Compound & Space group & Theory & Cell volume per atom [A^3/atom] & measured \\
\hline
ordered WNbGe$_{1.5}$Si$_{2.5}$ & No. 99 & DFT-HSE06 & 14.5 & - \\
CsPbCO3F & P-6m2 & DFT-PBEsol & 17.7 & volume = 18.35 Å³/atom (293 K, diffraction) \\
Ta$_4$CuAgAl$_6$ & No. 12 & SOGGA & 15.6 & - \\
ordered CdS$_{0.2}$Se$_{0.2}$Te$_{0.6}$ & No. 160 & rev-vdW-DF2 & 32.7 & - \\